Simulation summary

stannite Cu2ZnGeSe4, at 1 GPa by PET-OMAD-S (machine-learned potential) -> volume 21 Å³ per atom [experiment: Cu2ZnGeSe4 (I-42m) at ambient pressure: volume = 21.73 Å³/atom (diffraction)]
K2YBiS4 in P2/m by PET-OMAD-S (machine-learned potential) -> volume 26 Å³ per atom
C10H16N2O2 in P-1, at 1 GPa by PET-OMAD-S+D3(BJ) (machine-learned potential) -> volume 7 Å³ per atom [experiment: C10H16N2O2 (P-1) at ambient pressure: volume = 8.25 Å³/atom (150 K, diffraction)]
NaZn4As3 in R-3m by PET-OMat-S (machine-learned potential) -> volume 21 Å³ per atom [experiment: volume = 20.61 Å³/atom (200 K, diffraction)]
intermetallic V8Au in I4/mmm by MACE-MPA-0 (machine-learned potential) -> volume 14 Å³ per atom
barium osmium nitride (BaOsN3) in Pmc21 by r2SCAN -> volume 19 Å³ per atom
scandium aluminum niobium oxide (Sc2AlNbO7) in Cm by optPBE-vdW -> volume 13 Å³ per atom
intermetallic AuAl8 in I4/mmm by PBEsol -> volume 16 Å³ per atom
intermetallic TiAg in P4/mmm by r2SCAN -> volume 17 Å³ per atom [experiment: volume = 17.17 Å³/atom (diffraction)]
zirconium aluminum nitride (Zr3AlN) in Cmcm, +3% uniaxial strain along [010] by LDA -> volume 17 Å³ per atom
CdTlSbS in R3m by PBEsol -> volume 31 Å³ per atom
In5Ga3Se8 in P3m1, -1% uniaxial strain along [11-20] by r2SCAN+D3(BJ) -> volume 28 Å³ per atom
AgPbSeF in P4/nmm by TM -> volume 20 Å³ per atom
zirconium selenide (ZrSe3) in P21/m, +1% biaxial strain in the (001) plane by GFN1-xTB (tight binding) -> volume 22 Å³ per atom [experiment: unstrained ZrSe3 (P21/m): volume = 23.89 Å³/atom (diffraction)]
Ca2ZrSnPN3 in Pm by MACE-MPA-0 (machine-learned potential) -> volume 16 Å³ per atom
sodium manganese fluoride (Na2MnF6) in P-31m, spins ferromagnetic by PBEsol -> volume 13 Å³ per atom
CdBe2ZnS4 in P3m1 by PBEsol -> volume 18 Å³ per atom
Bi2Ir2O7 pyrochlore, -1.5% biaxial strain in the (111) plane by r2SCAN -> volume 12 Å³ per atom
CrPt3As2 in Ibam by PBEsol (remark: not the ground state) -> volume 16 Å³ per atom
intermetallic Ag7Pb3 in C2/m, at 10 GPa by EAM (force field) -> volume 19 Å³ per atom
intermetallic Ag5Sn in Amm2 by PET-MAD-S 1.6 (machine-learned potential) -> volume 18 Å³ per atom
intermetallic Mo4Rh8Co3Ni in Cm, -1% biaxial strain in the (010) plane by MACE-MPA-0 (machine-learned potential) -> volume 13 Å³ per atom
C14H24Si2 in C2/m, at 2 GPa by HSE06+D3 -> volume 9 Å³ per atom [experiment: C14H24Si2 (C2/m) at ambient pressure: volume = 10.27 Å³/atom (173 K, diffraction)]
MgPb4SSe4 in I4/m, at 6 GPa by HSE06 -> volume 25 Å³ per atom